DFT results

Calculations on a Sb substitutional on Ag in AgNCO (P21/m) (substitution level 1/8) with r2SCAN+D3(BJ) yield a computed width of the largest electronic gap close to EF of 1.163 eV and a computed energy gap between occupied and unoccupied states of 0.641 eV.

With HSEsol, we obtain for a neutral Te vacancy defect (next to 4 Ge and 2 Sn) in ordered Sn0.25Ge0.75Se0.25Te0.75 (Cm) (calculated in a cell of 48 atoms) (remark: doubtful) a computed width of the largest electronic gap close to EF of 0.241 eV and a computed energy gap between occupied and unoccupied states of 0.241 eV.

With HSE, we obtain for a neutral Te vacancy defect (next to 1 Cd, 2 Hg and 1 Zn) in ordered Cd0.125Hg0.375Zn0.5Te (Pmm2) (calculated in a cell of 32 atoms) a computed width of the largest electronic gap close to EF of 0.599 eV and a computed energy gap between occupied and unoccupied states of 0.599 eV.

With HSE, we obtain for the barium titanium nitride BaTiN2 (P4/nmm) a computed width of the largest electronic gap close to EF of 1.747 eV and a computed energy gap between occupied and unoccupied states of 1.747 eV.

With HSEsol, we obtain for a Ca substitutional on Mo in wolframite-type MoNiO4 (substitution level 1/4) (remark: not the ground state) a computed width of the largest electronic gap close to EF of 1.471 eV, a computed energy gap between occupied and unoccupied states of 1.471 eV, a net spin magnetization integrated over the cell of 4 μ_B and a maximum site-projected spin moment of 1.014 μ_B. Measurements on undoped MoNiO4 (P2/c) find a band gap of 1.7 eV (polycrystal, 295 K, optical reflectance edge).

With PBEsol0, we obtain for ordered ZnS0.6Te0.4 (R3m) a computed width of the largest electronic gap close to EF of 1.774 eV and a computed energy gap between occupied and unoccupied states of 1.774 eV.

With r2SCAN+rVV10+SOC, we obtain for a Br substitutional on Se (site 4 of 4) in LaKGeSe4 (P21) (substitution level 1/16) a computed width of the largest electronic gap close to EF of 1.435 eV and a computed energy gap between occupied and unoccupied states of 0.000 eV.

Calculations on neutral P on the Ga site (next to 4 As) in ordered In0.2Ga0.8P0.4As0.6 (I-4m2) (calculated in a cell of 50 atoms) with DD-r2SCANH yield a computed width of the largest electronic gap close to EF of 0.749 eV and a computed energy gap between occupied and unoccupied states of 0.727 eV.